DFT results

[DFT (PBE)] ordered In0.5Al0.5Sb (010) surface in Cm, #8, 5.7 Å film (remark: doubtful): D(E) averaged from about 0.2 eV below to about 0.2 eV above E_F = 0.299 states/eV per atom
[DFT (PBEsol)] ScTaGe2Te2 in P4mm, #99, neutral vacant Te site (Vac(Te)) (5-fold site), 24-atom cell: average displacement of first-nearest-neighbor atoms away from the defect site = 0.012 Å, largest atomic shift in the host crystal = 0.095 Å
[DFT (PBE)] LiZn3 intermetallic in P63/mmc, #194, (0001) surface, 8.7 Å film: D(E) averaged from about 0.2 eV below to about 0.2 eV above E_F = 0.319 states/eV per atom
[DFT (PBE)] Cd6Te5Se in P31m, #157: length of lattice vector a = 8.023 Å, lattice parameter c = 7.594 Å, density = 5.458 g cm⁻³, average nearest-neighbor distance = 2.796 Å, minimum atomic pair distance r_min = 2.704 Å
[LDA (VWN)] Ag2CuAl2 intermetallic, (001)-cut slab, about 9 Å thick ({110} on the underlying tetragonal axes), with Au for the outermost Ag: theoretical band gap = 0.00 eV
[SevenNet-0 (machine-learned potential)] titanium disilicide (TiSi2) in C2/c, #15, substitutional Ge on the Si site (Ge(Si)) (12-fold site), 1 in 20: energy of substitution = 0.33 eV
[DFT (PBEsol)] wurtzite aluminum antimonide (11-20) surface, 8.7 Å film: E_surf = 0.57 J m-2
[PET-OMat-S (machine-learned potential)] TiMoCS in P-6m2, #187 (remark: without LO-TO splitting): top zone-centre optical mode = 642 cm-1
[DFT (PBEsol)] scheelite-type PWO: length of lattice vector a = 5.465 Å, lattice parameter c = 11.91 Å, density = 8.499 g cm⁻³, average nearest-neighbor distance = 1.932 Å, minimum atomic pair distance r_min = 1.800 Å; vs measured: a = 5.462, c = 12.048 Å (PbWO4-I, scheelite type), density = 8.3 g/cm³ (scheelite, single crystal)
[PBE+D3(BJ)] ordered Mg0.5Zn0.5O (10-10) surface in R-3m, #166, 4.3 Å film: theoretical minimum direct band gap = 0.811 eV; vs measured: Mg0.5Zn0.5O (alloy, P63mc): band gap = 4.5 eV (film)
[HSE06@PBE] SnSSe in P3m1, sheet, 3 layers: theoretical minimum direct band gap = 1.755 eV
[revPBE+D3(BJ)] BaCa2PbO in P4/mmm, neutral Pb vacancy, 30-atom cell, from the pure elements: formation energy = 2.72 eV
[DFT (PBEsol)] MnIn2O4 in Fd-3m, neutral Mn-on-In antisite, 28-atom cell: average displacement of first-nearest-neighbor atoms away from the defect site = -0.121 Å, largest atomic shift in the host crystal = 0.215 Å
[DFT (PBEsol)] rutile titania (100) surface in P42/mnm, #136, 4.6 Å film: theoretical band gap = 3.34 eV; vs measured: bulk TiO2 (rutile, P42/mnm): band gap = 3.0 eV (direct)
[DFT (PBEsol)] β-strontium disilicide: length of lattice vector a = 4.397 Å, lattice parameter c = 13.75 Å, density = 3.592 g cm⁻³, average nearest-neighbor distance = 2.604 Å, minimum atomic pair distance r_min = 2.323 Å; vs measured: a = 4.438, c = 13.83 Å (α-ThSi2 type), density = 3.51 g/cm³ (α-ThSi2 type, high-pressure high-temperature synthesised form, X-ray diffraction)
[revPBE] lanthanum yttrium oxide (LaYO3) in P3m1, #156, substitutional N on the O site (N(O)) (site 7 of 9), 11.1% N (remark: doubtful: the moment doesn't fit the electron count, so bands are partly filled on this k-mesh): total spin magnetic moment of the cell = 0.510 Bohr magnetons, maximum atom-resolved spin moment = 0.373 Bohr magnetons
[rSCAN] silicon-I (111) surface, 6.3 Å film, hydrogen-capped: E_vac − E_VBM = 5.10 eV
[SevenNet-0 (machine-learned potential)] B2 CoFe: volume per atom = 11.5 A^3/atom; vs measured: volume = 11.66 Å³/atom (diffraction)
[DFT (PBE)] ZrGeSi4N8 in Pm, #6: electron band mass = 0.76 m_e
[PBEsol+D3] BiSbS3 in C2/m, sheet, 1 layer: CBM depth below vacuum = 5.20 eV
[DFT-LDA] IrPtGeSi in Pm, #6, under -1.5% of biaxial strain in the (001) plane (on the ordered crystal's own axes): D(E) averaged from about 0.4 eV below to about 0.4 eV above E_F = 0.185 states/eV per atom
[DFT-LDA] ordered Cd0.5Mg0.5Te in P3m1, #156: enthalpy of formation = -0.56 eV per atom
[DFT (PBEsol)] lithium gallium aluminum oxide Li3GaAl2O6 in C2/m, #12 (remark: without LO-TO splitting): top zone-centre optical mode = 705 cm-1
[DFT-LDA] TiSSe in P-3m1, #164, nanosheet, 1 layer (remark: doubtful: it includes the strain energy of another functional's geometry): energy of cleavage = 0.25 J m-2